Calculated properties

We ran HSE06 on Ni2AuSn (I4/mmm) and found that its DOS within ~0.4 eV of EF is 0.352 states/eV per atom.
We ran BEEF-vdW on GeHf3C3Sn (Amm2, orthorhombic) and found that its DOS within ~0.2 eV of EF is 0.349 states/eV per atom.
When Pb3HgSn2Te6 (Amm2) is calculated with LDA, the computed band-gap energy is 0.00 eV.
We ran LDA on BaPdZnAs2 (I-4m2, tetragonal) (remark: doubtful: it includes the strain energy of another functional's geometry) and found that its formation enthalpy is -0.66 eV atom⁻¹.
We ran PBEsol on Y2SeS2 (C2/c, monoclinic) (remark: doubtful) and found that its directionally averaged hole effective mass (harmonic mean) is 0.677 m_e.
When Nb2Si3C5 (P3m1, trigonal) is calculated with PBEsol+DMFT, the highest long-lived on-site d-electron moment in the paramagnetic (PM) phase is 0.117 μ_B, the maximum instantaneous local moment of a d shell is 1.629 μ_B and the m*/m_band is 1.065.
When chalcopyrite-type CuPN2 ([001] axis strained uniaxially by -1.2%) is calculated with LDA, the computed band-gap energy is 1.81 eV.
We ran r2SCAN on MgZn3S2Te2 (Amm2, orthorhombic) and found that its crystal density is 4.526 g/cm³, its mean NN distance is 2.459 Å, its cell length a is 4.110 Å, its cell parameter along the b axis is 8.329 Å, its unit-cell parameter c is 11.57 Å and its mean distance between the zinc site and the 4 closest atoms is 2.509 Å.
We ran HSE06 on RuAgZnSn (F-43m, cubic) and found that its formation enthalpy is 0.08 eV atom⁻¹.
We ran SOGGA on Au2GeSiS4 (Fmm2, orthorhombic) (remark: doubtful: it includes the strain energy of another functional's geometry) and found that its formation enthalpy is -0.17 eV atom⁻¹.
We ran r2SCAN on In3Ga2P2Sb3 (C2) (-0.8% biaxial strain in the (010) plane) (remark: without LO-TO splitting) and found that its ω_max(Γ) is 336 1/cm.
When Cl3F (Cmc2_1, orthorhombic) (at 4 gigapascals) is calculated with PET-OMAD-S+D3(BJ) (machine-learned potential), the V/N is 18.1 Å³ per atom.
We ran PBE0 on ScIn2N3 (P-3m1) (-0.5% biaxial strain in the (0001) plane) and found that its computed minimum direct band gap is 2.923 eV.
We ran MS2 on Na2Al2SeS3 (P1) (remark: doubtful: it includes the strain energy of another functional's geometry) and found that its formation enthalpy is -1.28 eV atom⁻¹.
We ran PET-OMAD-S (machine-learned potential) on L12 TaRh3 (remark: without LO-TO splitting) and found that its ω_max(Γ) is 224 1/cm.
When SrCaAuAs (F-43m, cubic) is calculated with MACE-MPA-0 (machine-learned potential), the formation enthalpy is -0.95 eV atom⁻¹.
We ran HSE06 on YCu2Ga2 (I4/mmm, tetragonal) and found that its softest optical mode frequency at q = 0 (negative if unstable) is 95.40 1/cm.
When NbVPt3Zn (I4/mmm, tetragonal) is calculated with r2SCAN, the V/N is 14.8 Å³ per atom.
We ran HSE06 on eta-AuSn4 (Ccce) (+1.6% biaxial strain in the (010) plane) and found that its V/N is 25.7 Å³ per atom. Experimentally, unstrained AuSn4 (Aea2) has a volume of 24.84 Å³/atom (diffraction).
When ZrPt3Si2 (P6/mmm, hexagonal) is calculated with HSE06, the computed band-gap energy is 0.00 eV.
We ran r2SCAN on Fe8B3C (P422, tetragonal) (remark: doubtful; without LO-TO splitting) and found that its ω_max(Γ) is 579 1/cm.
We ran DD-RSH-CAM on KLiSn2Br6 (R3, rhombohedral) and found that its computed minimum direct band gap is 4.073 eV.
We ran PBEsol on In2B3P2Sb3 (Imm2) (on the lattice of In2B3As2Sb3) and found that its softest optical mode frequency at q = 0 (negative if unstable) is -28.20 1/cm.
We ran PBEsol on CsKRb2Li4Te4 (I4mm, tetragonal) (-1.5% equibiaxial strain in (001)) and found that its total energy per atom referenced to zero strain is 1.519 meV per atom and its mean in-plane stress σ∥ (positive = tensile) is -0.521 GPa.
We ran r2SCAN on PtNi3Ge2Si2 (Amm2) and found that its V/N is 13.0 Å³ per atom.
We ran PET-OMAD-S (machine-learned potential) on Ba2Au3Ga (Pmm2) and found that its bulk modulus K is 47 GPa.
We ran MACE-MPA-0 (machine-learned potential) on NbNi (Cmcm, orthorhombic) (remark: without LO-TO splitting) and found that its ω_max(Γ) is 208 1/cm.
When Al2InB2As5 (Cm) is calculated with r2SCAN, the crystal density is 4.742 g/cm³, the mean NN distance is 2.232 Å, the cell length a is 19.79 Å, the cell parameter along the b axis is 3.770 Å, the unit-cell parameter c is 5.525 Å and the β (conventional cell) is 106.2 deg.
We ran HISS on LaIn2BiTe4 (P2/m) (+3.6% biaxial strain in the (001) plane) and found that its total energy per atom referenced to zero strain is 14.66 meV per atom and its mean in-plane stress σ∥ (positive = tensile) is 1.698 GPa.
We ran PBEsol on ZnIn2SiN4 (I-42m, tetragonal) (remark: without LO-TO splitting) and found that its ω_max(Γ) is 762 1/cm.
When IrCuZn4Si2 (P-6m2, hexagonal) is calculated with PET-OMAD-S (machine-learned potential), the GH is 36.75 GPa, the Young's modulus E in the Hill approximation is 100.6 GPa, the elastic tensor component C11 is 219.9 GPa, the elastic tensor component C12 is 152.6 GPa, the elastic tensor component C13 is 53.32 GPa and the elastic tensor component C33 is 214.6 GPa.
When BaAgGa3 (I-4m2, tetragonal) is calculated with vdW-DF2, the DOS within ~0.2 eV of EF is 0.548 states/eV per atom.